Simulation summary

When InCd (Pmmn, No. 59) (-1.5% biaxial strain in the (001) plane) is calculated with PBE (remark: doubtful), the mean Fermi speed is 11.88 10⁵ m/s.

When ordered Sc<sub>0.25</sub>Ga<sub>0.25</sub>Al<sub>0.5</sub>N (P3m1, No. 156) is calculated with LDA, the heat of formation is -1.54 eV atom⁻¹.

When ordered Mg<sub>0.5</sub>Cd<sub>0.25</sub>Zn<sub>0.25</sub>O (R-3m, No. 166) is calculated with MACE-MPA-0 (machine-learned potential) (remark: without LO-TO splitting), the ω<sub>max</sub>(Γ) is 558 cm⁻¹.

When NiPtCoFe (Pmmm, No. 47) (+1.6% uniaxial strain along [001]) is calculated with EAM (force field), the ΔE vs. the undeformed cell is 0.716 meV per atom and the uniaxial tensile stress (negative in compression) is 1.261 GPa.

We ran LDA on Ag<sub>2</sub>SrSi<sub>2</sub> (I4/mmm, No. 139) (at 1 GPa) and found that its mean atomic volume is 18.9 Å³/atom. Experiment gives Ag2SrSi2 (I4/mmm) at ambient pressure a volume of 20.11 Å³/atom (diffraction).

When β-quartz SiO<sub>2</sub> is calculated with HSE06, the calculated direct gap E<sub>g</sub>,dir is 7.624 eV. As measured, SiO2 (P42/mnm) has an optical gap of 8.75 eV (single crystal, 290 K, optical absorption threshold).

We ran rev-vdW-DF2 on CuGeAl2S5 (P3m1) and found that its mass per unit volume is 3.684 g/cm^3, its average nearest-neighbor distance ⟨d<sub>NN</sub>⟩ is 2.418 Å, its a-axis lattice constant is 3.528 Å, its c is 14.65 Å and its average distance from the S site to its first coordination shell is 2.507 Å.

We ran r2SCAN on ordered ZnS<sub>0.625</sub>Se<sub>0.375</sub> (P3m1, No. 156) (-2% biaxial strain in the (0001) plane) and found that its mean atomic volume is 20.1 Å³/atom.

We ran r2SCAN+rVV10 on wurtzite CdTe (P6<sub>3</sub>mc, No. 186) and found that its m<sub>h</sub>* (harmonic average over directions) is 0.229 mₑ. As measured, CdTe (F-43m) has a hole mass of 0.63 m_e.

We ran r2SCAN on cementite-type Co<sub>3</sub>C (-3.6% uniaxial strain along [100]) and found that its calculated E<sub>g</sub> is 0.00 eV.

We ran GFN1-xTB (tight binding) on AlIn<sub>5</sub>N<sub>6</sub> (P-4m2, No. 115) (+2.25% biaxial strain in the (001) plane) and found that its mean atomic volume is 16.7 Å³/atom.

We ran PBEsol on Y<sub>2</sub>MgS<sub>4</sub> (Fd-3m, No. 227) (on the lattice of MgSc2S4) and found that its ε(0) is 12.6.

When Al2InGaSe6 (R3) is calculated with SevenNet-0+D3(BJ) (machine-learned potential) (remark: without LO-TO splitting), the ω<sub>max</sub>(Γ) is 309 cm⁻¹.

When HfZn<sub>4</sub>SiO<sub>8</sub> (I-4, No. 82) is calculated with r2SCAN (remark: doubtful), the m<sub>h</sub>* (harmonic average over directions) is 3.393 mₑ.

We ran rigid-ion Morse (force field) on SnMgO<sub>3</sub> (R32, No. 155) (-1.2% uniaxial strain along [11-20]) and found that its mean atomic volume is 11.3 Å³/atom.

When Pt<sub>3</sub>Co<sub>3</sub>Ti<sub>2</sub> (P6<sub>3</sub>/mmc, No. 194) is calculated with PBE, the mean atomic volume is 13.7 Å³/atom.

When NiGe2 (Cmce) (+2% biaxial strain in the (001) plane, other dimensions held) is calculated with r2SCAN, the average DOS within approximately ±0.4 eV of the Fermi level is 0.371 states/eV per atom and the ⟨σ<sub>∥</sub>⟩ (tension positive) is 5.327 GPa.

When SnRuBa<sub>2</sub>O<sub>6</sub> (P4/mmm, No. 123) (+2% uniaxial strain along [100]) is calculated with revTPSS, the net magnetic moment μ is 0.22 Bohr magnetons per atom.

When Zn<sub>6</sub>Se<sub>5</sub>Te (R3, No. 146) is calculated with PET-OMAD-S (machine-learned potential), the B<sub>0</sub> is 59 GPa.

When MnCoPd (P3m1) is calculated with MACE-MPA-0 (machine-learned potential), the VRH shear modulus G is 49.72 GPa, the Hill-averaged Young's modulus is 131.8 GPa, the elastic tensor component C<sub>11</sub> is 204.0 GPa, the elastic tensor component C<sub>12</sub> is 95.29 GPa, the elastic tensor component C<sub>13</sub> is 64.71 GPa and the elastic tensor component C<sub>33</sub> is 280.6 GPa.

When BiSnNi<sub>2</sub> (P-6m2, No. 187) is calculated with PBEsol (remark: doubtful), the mean Fermi speed is 6.143 10⁵ m/s.

We ran GFN1-xTB (tight binding) on Ga4As3Sb (Pmm2) and found that its frequency of the lowest Γ-point optical mode (negative values denote imaginary frequencies) is 37.93 cm⁻¹.

We ran rigid-ion Morse (force field) on ZnCa<sub>4</sub>O<sub>5</sub> (I4/m, No. 87) (remark: without LO-TO splitting) and found that its ω<sub>max</sub>(Γ) is 563 cm⁻¹.

We ran MACE-MPA-0 (machine-learned potential) on HfSi (Cmmm, No. 65) and found that its mean atomic volume is 17.9 Å³/atom. As measured, HfSi (Pnma) has a volume of 16.97 Å³/atom (diffraction).

When Nb<sub>2</sub>CGe MAX phase is calculated with rSCAN, the calculated E<sub>g</sub> is 0.00 eV. As measured, it has a band gap of 0 eV (a metal, no gap).

When L10 MnPd (P4/mmm) is calculated with LDA (VWN), the net magnetic moment μ is 0.00 Bohr magnetons per atom.

We ran PBEsol on ordered Y<sub>3</sub>Sc<sub>0.5</sub>Ga<sub>0.5</sub>N<sub>4</sub> (P2/m, No. 10) (remark: doubtful: the gap is so narrow that the bands may be inverted) and found that its m<sub>h</sub>* (harmonic average over directions) is 0.363 mₑ.

When Ba2FeGe2O7 (P-421m) is calculated with PBE+U, the largest local magnetic moment (spin contribution) is 3.720 μB.

We ran MACE-MPA-0 (machine-learned potential) on Zn7S6Se (Imm2) and found that its mean atomic volume is 20.7 Å³/atom.

We ran MACE-MPA-0 (machine-learned potential) on CoFe<sub>5</sub> (P-3m1, No. 164) (-0.8% biaxial strain in the (0001) plane) and found that its ΔE vs. the undeformed cell is 1.141 meV per atom and its ⟨σ<sub>∥</sub>⟩ (tension positive) is -1.933 GPa.

When ZrCaO<sub>3</sub> (P3m1, No. 156) (+2% biaxial strain in the (0001) plane, other dimensions held) is calculated with SevenNet-l3i5+D3(BJ) (machine-learned potential) (remark: without LO-TO splitting), the ω<sub>max</sub>(Γ) is 619 cm⁻¹.

When PtW (P4/mmm, No. 123) (-1.5% uniaxial strain along [110]) is calculated with PBE, the average strain perpendicular to the loading direction is 0.593 %.